Q: What does r2SCAN+rVV10 give for antifluorite Li2Te [Fm-3m]?
A: The magnetization M is 0.0 μB per atom.

Q: What does r2SCAN meta-GGA give for the (1 1 1) facet of cubic Hf3InN [#221]?
A: The surface formation energy is 1.5 J m⁻².

Task: estimate the r2SCAN+rVV10 result for the (001) surface of Cu2CdGeTeS3 [Cm].
Answer: surface formation energy 0.5 J m⁻²

Task: estimate the r2SCAN meta-GGA result for cubic perovskite SrSnO3.
Answer: DOS effective mass of electrons mde 0.23 m₀, density of states effective mass of holes mdh 5.44 m₀, minimum interband spacing to the next-higher band over near-edge electron states 3.59 eV, effective electron mass mn* in the direction of lowest mass 0.23 m₀, effective electron mass mn* in the direction of largest mass 0.23 m₀ and absolute CBM offset between spin channels 0.00 eV

Q: What does r2SCAN with the gap of HSE06, with independent particles give for hexagonal Pb5V3O12 [#176]?
A: The optical constant k of the film at 193 nm is 0.97 and the real part of the film's complex refractive index at 193 nm is 2.68.

Q: What does HSE06 hybrid DFT give for cubic Gd2Zr2O7 [#227]?
A: The calculated lowest direct bandgap is 4.79 eV, the calculated band-gap energy (incl. SOC) is 4.69 eV, the D_calc is 6.87 g cm⁻³ and the energy above the convex hull of competing phases is 15 meV per atom.

Q: What does Boltzmann equation in r2SCAN+rVV10 give for orthorhombic InSbSe [#62] (temperature: 300)?
A: The κl,avg (300 K, phonon BTE, r2SCAN) is 3.23 W/m·K, the lowest principal lattice thermal conductivity at 300 K from the phonon Boltzmann equation with r2SCAN force constants is 1.36 W/m·K, the highest-to-lowest directional ratio of lattice thermal conductivity κl at 300 K obtained by solving the BTE with r2SCAN force constants is 4.37, the r2SCAN BTE mode-averaged phonon linewidth normalized by frequency at 300 K is 1.27 % and the wave-like tunneling fraction of the lattice thermal conductivity at 300 K from the Boltzmann transport equation with r2SCAN is 1.74 %.

Task: estimate the HSE06 hybrid DFT result for Mg3In2S6 [R3].
Answer: calculated lowest direct bandgap 2.73 eV, calculated band-gap energy (incl. SOC) 2.73 eV, D_calc 2.99 g cm⁻³ and energy above the convex hull of competing phases 38 meV per atom

Q: What does r2SCAN, harmonic give for orthorhombic CaPdIn2 [#63] (element: In)?
A: The square root of the one-axis MSD of indium atoms at 298 K calculated with the r²SCAN functional is 0.098 Å.

Task: estimate the r2SCAN meta-GGA result for hexagonal Sr2Al3Ge [#187].
Answer: bulk modulus B0 46 GPa

Q: What does the Boltzmann equation for a metal (r2SCAN, scaled by Ziman's formula, with PBEsol's spin-orbit correction) give for rhombohedral ScTaC [#166] (spin-orbit: if heavy)?
A: The ρph(77 K) from Ziman's formula (r2SCAN, with any SOC correction) is 3.12 uOhm cm.

Task: estimate the r2SCAN+U result for rhombohedral GaCr(BO3)2 [#148].
Answer: cell volume per atom 9 Å³/atom

Task: estimate the HSE06 hybrid DFT result for monoclinic Zn2MoO4(SO3) [#4].
Answer: calculated band-gap energy 5.0 eV

Q: What does r2SCAN+U give for orthorhombic CaCo2O4 [#62]?
A: The calculated lowest direct bandgap is 2.16 eV.

Task: estimate the r2SCAN meta-GGA result for tetragonal Li2EuSiTe4 [#121].
Answer: modulus of rigidity 15 GPa and Young's modulus (Y) 39 GPa

Q: What does r2SCAN, of the electrons alone, at long wavelengths give for cubic In3GaO6 [#206]?
A: The birefringence Δn is 0.000 and the refraction index is 2.070.

Task: estimate the HSEsol result for AgAlTe2 [I-42d].
Answer: cell volume per atom 30 Å³/atom
Experimentally, it has a volume of 29.31 Å³/atom (diffraction).

Q: What does r2SCAN+U give for perovskite TlCrO3?
A: The magnetization M is 0.0 μB per atom.

Q: What does r2SCAN+rVV10 give for tetragonal CuInSiS4 [#82]?
A: The E_form is -0.7 eV per atom.

Q: What does r2SCAN meta-GGA give for V2O3F3 [P1]?
A: The calculated band-gap energy is 1.0 eV.

Task: estimate the r2SCAN meta-GGA result for CuGeF6 [P-1] (remark: without scattering by spins).
Answer: lattice thermal conductivity along the a axis at 300 K from the Boltzmann transport equation with r2SCAN 5.30 W/m·K, component of the lattice thermal conductivity tensor along b at 300 K (DFT-r2SCAN, BTE) 4.20 W/m·K, lattice thermal conductivity along the c axis at 300 K (BTE, r2SCAN) 4.99 W/m·K, isotopically pure average lattice thermal conductivity at 300 K (r2SCAN, BTE) 5.15 W/m·K and lattice thermal conductivity along the most conductive direction at 300 K (BTE, r2SCAN) 6.80 W/m·K

Task: estimate the Meep, on r2SCAN result for Bi5Se5S2 [C2/m].
Answer: contrast for dense lines and spaces on the mask 94.2 % and best focus (BF) difference between two pitches on the photomask 14.4 nm

Q: What does r2SCAN meta-GGA give for orthorhombic Cr3BO6 [#62]?
A: The calculated band-gap energy is 2.3 eV.

Task: estimate the derived from AMSET without the carriers' screening of phonons (r2SCAN's bands fitted to HSE06's, with spin-orbit coupling), and from the phonons' Boltzmann equation (r2SCAN) result for orthorhombic In5P3S3 [#25].
Answer: maximum n-type thermoelectric figure of merit at 900 K (κL scaled from 300 K) 0.214